Computed values

| formula | space group | case | functional | remark | result | lab value |
|---|---|---|---|---|---|---|
| Tm2PtGe6 | Amm2 | - | r²SCAN | 4f levels left out | computed band gap 0.0 eV | - |
| W2Pr2RaO10 | Ccce, No. 68 | - | r²SCAN | - | shear modulus 39 GPa; Young's modulus 103 GPa | - |
| grattarolaite (Fe3O7P) | R3m, No. 160 | - | r2SCAN+U+rVV10 | - | largest atomic moment 3.84 μB; magnetisation 0.00 T; lead of parallel spins over the best other order -175 meV per magnetic atom | ordered moment 4.3 μB (rhombohedral, non-centrosymmetric, powder, for Fe) |
| MoO2F | P4/mmm | - | r2SCAN+rVV10 | - | density 4.27 g/cm³; cohesive energy 5.41 eV/atom; states at Fermi level 0.175 per eV per atom | - |
| PtV2 | P6_3/mmc, No. 194 | - | PBE | - | magnetic moment 0.0 μB/atom | - |
| Na4Ni2Mn3O10 | C2 | - | PBE | - | energy above competing phases -4 meV/atom | - |
| BaLaMgSbO6 | P21/m | - | r²SCAN | - | volume 13 Å³/atom | - |
| SiHS | R-3, No. 148 | - | HSE06 | - | computed band gap 4.1 eV | - |
| TiLa2Rb2S6 | P-31m, No. 162 | - | r2SCAN+rVV10 | - | magnetic moment 0.0 μB/atom | - |
| double perovskite CaBa2TeO6 | - | - | PBE | - | density 5.85 g/cm³; energy above competing phases -69 meV/atom; cohesive energy 5.04 eV/atom | density 6.04 g/cm³ (perovskite-type, X-ray density) |
| Be15B2C7 | R3m | - | diffusion Monte Carlo on cohesion (with LDA's fixed nodes) | - | cohesive energy by diffusion Monte Carlo 4.98 eV per atom | - |
| K4BaP2 | R-3m | - | HSE06 | - | computed least direct gap 1.51 eV | - |
| sodium antimony hexafluoride | R-3, No. 148 | - | r²SCAN | - | volume 15 Å³/atom | NaSbF6 (Fm-3m): volume 17.13 Å³/atom (diffraction) |
| MnNiS2 | I-42d, No. 122 | - | r²SCAN | - | volume 19 Å³/atom | - |
| MgMn2O4 | I41/amd | - | PBE+U | - | magnetic moment 0.0 μB/atom | MgMn2O4 (phase not stated): saturation moment per atom 0.029 μB (4.2 K, approximate) |
| CoBeO2 | I-42d, No. 122 | - | r2SCAN+U | - | density 4.61 g/cm³; energy above competing phases 47 meV/atom | - |
| MnCo4Cu3O12 | Im-3, No. 204 | - | r²SCAN | - | formation energy -1.1 eV/atom | - |
| Ca3BN3 | P4/mmm, No. 123 | - | r²SCAN | - | density 2.82 g/cm³; energy above competing phases -52 meV/atom | - |
| Cs2PdCl2F4 | I4/mmm | - | r²SCAN | - | density 4.22 g/cm³; cohesive energy 3.32 eV/atom | - |
| UON | F-43m, No. 216 | - | PBEsol | - | density 12.15 g/cm³; states at Fermi level 1.12 per eV per atom | - |
| Sr2NaIO6 | P2_1/c, No. 14 | - | HSE06 | - | computed band gap 4.7 eV | - |
| ordered Rb0.5K1.5S | P-4m2, No. 115 | element: K | PBEsol, harmonic | - | lowest optical phonon at Γ (negative if imaginary) by PBEsol 65 cm⁻¹; highest phonon at Γ without the LO shift by PBEsol 184 cm⁻¹; lowest phonon among the waves that double the cell (negative if imaginary) by PBEsol 37 cm⁻¹; most imaginary phonon (negative, or 0 if there is none) by PBEsol 0 cm⁻¹; top of the phonon spectrum by PBEsol 223 cm⁻¹; mean phonon frequency by PBEsol 117 cm⁻¹ | - |
| Sc3CrN4 | Pm-3m | - | PBE | - | computed least direct gap 0.73 eV | - |
| yellow thallium monoiodide | - | - | PBE | - | density 6.48 g/cm³; cohesive energy 2.32 eV/atom | density 7.09 g/cm³ (288 to 298 K), cohesive energy 2.1 eV per atom |